Formula & Space group & System & lab value & Method & Remark & Result \\
\hline
HgSO4 & Pmn21 & - & band gap 4.13 eV (298 K, UV-Vis-NIR transmittance) & HSE06+D3 & - & calculated band gap 3.33 eV \\
AgBiSr & P6_3/mmc, No. 194 & - & - & PBEsol & - & magnetic moment 0.00 μB per atom \\
CuLaSn & P-6m2, No. 187 & - & - & r²SCAN & - & volume 25.4 Å³ per atom \\
alpha-Cs2MoO4 & - & - & - & r²SCAN & - & electron self-trapping energy 1.01 eV; depth of the self-trapped electron's level 2.23 eV; depth of the level of an electron self-trapped on Mo 2.23 eV \\
Au3Pd/Re(0001) at 0 °C & - & - & - & RPBE energies in a Boltzmann average over cells with 0 to 3 CO & - & CO coverage 0.24 ML \\
Al10C10Ho3Rb & P6_3/mmc, No. 194 & - & - & r²SCAN & - & formation energy -0.37 eV per atom \\
AuSiTm (0001) & P-6m2, No. 187 & - & - & r²SCAN & - & surface energy 1.51 J/m² \\
O8V2W & Cm, No. 8 & - & - & r²SCAN & - & density 4.81 g/cm³; cohesive energy 6.03 eV/atom \\
CAN-SiGeO4 with 12 bridging CF2 groups & - & - & - & our DFT code (PBE-D4) & - & stiffness under even strain 35.8 GPa; static permittivity 3.91; density 2.57 g/cm³ \\
BiLiO2 & R-3m, No. 166 & - & - & HSE06 & - & calculated least direct gap 3.51 eV \\
BeO2Zn & Pna2_1, No. 33 & - & - & r²SCAN & - & magnetic moment 0.00 μB per atom \\
Al4NiY & Cmcm, No. 63 & - & - & r²SCAN & - & volume 17.0 Å³ per atom \\
VV⁰ defect in cubic SiC with one tin atom in a back position at a strain of (−2, +0.2, −2)% & - & - & - & r2SCAN energies of spin-polarised determinants & - & zero-spin state above the triplet 0.16 eV \\
(Li, Cd)-codoped CuI (10^15.1 and 10^15 cm⁻³, respectively) grown at 285 °C and an anion share of 1 & - & - & - & HSE (33% exact exchange) defect energies in mass action & - & log10 of the holes per cm³ 20.71; log10 of the compensating charge per cm³ 12.1; log10 of the solubility per cm³ 20.59; supersaturation -0.357 eV \\
4H polytype of SiC containing 10^20.25 Al dopant atoms/cm³ after growth at 1750 °C with anion share 0.8 & - & - & - & VASP (PBEsol with hybrid band edges) & - & log10 of the holes per cm³ 17.48; acceptor level 0.354 eV; log10 of the compensating charge per cm³ 18.61; supersaturation 0.358 eV \\
SnP2S6 & R3 & (0001) surface & - & r2SCAN+rVV10 & - & semilocal ionisation energy 6.49 eV; semilocal electron affinity 5.04 eV \\
CsF2Tl & P2_1/m, No. 11 & - & - & r2SCAN+rVV10 & - & formation energy -2.37 eV per atom \\
chrysoberyl (Al2BeO4) & - & - & density 3.7 g/cm³ & r²SCAN & - & density 3.71 g/cm³; energy above competing phases -19 meV/atom; cohesive energy 6.42 eV/atom \\
BaY2NiO5 & Immm & - & - & r2SCAN+U & - & formation energy -3.13 eV per atom \\
Al5O6(BO3) & Cmc21 & - & - & r²SCAN & - & magnetic moment 0.00 μB per atom \\
InP with 1.1×10¹⁵ cm⁻³ Zn at +0.55% strain & - & - & - & VASP (PBEsol) & the next with an even envelope & splitting to the next level 22.3 meV \\
CaCl6Ti & R-3, No. 148 & - & - & rev-vdW-DF2 & - & calculated band gap 2.02 eV \\
CaIr3B2 & P6/mmm & - & - & r²SCAN & - & formation energy -0.65 eV per atom \\
CsLi3O2 & C2/m & - & - & r²SCAN & - & density 3.77 g/cm³; cohesive energy 3.52 eV/atom \\
CuHf2Re & Fm-3m, No. 225 & - & - & r2SCAN+rVV10 & - & magnetic moment 0.00 μB per atom \\
−1%-strained Cu/Ru(0001) surface at 100 Pa and 200 °C & - & - & - & our DFT code (PBE) & counted from water less hydrogen & energy of adsorbed O 0.70 eV \\
BIrSr2 & P-3m1, No. 164 & - & - & r²SCAN & - & density 6.71 g/cm³; energy above competing phases 104 meV/atom; cohesive energy 4.58 eV/atom; states at Fermi level 0.45 per eV per atom \\
Be-doped GaAs (10^18.8 cm⁻³) grown at 800 °C with an anion share of 1 & - & - & - & VASP (PBEsol with hybrid band edges) & - & log10 of the holes per cm³ 18.74; supersaturation -0.434 eV \\
Si: the Si(001) surface with 1 C and 2 H added, and 2 Si removed, structure 9a76ef & - & - & - & our DFT code (PBEsol) & - & energy from the start -0.53 eV \\
CaPd3 & Pm-3m, No. 221 & - & - & BEEF-vdW & - & density 8.22 g/cm³; states at Fermi level 0.80 per eV per atom \\
double perovskite CaO6Sr2Te & - & - & - & r²SCAN & - & density 5.23 g/cm³; energy above competing phases -39 meV/atom; cohesive energy 5.12 eV/atom \\
H2HfO6P2 & P-3m1, No. 164 & - & - & r2SCAN+rVV10 & - & formation energy -2.36 eV per atom \\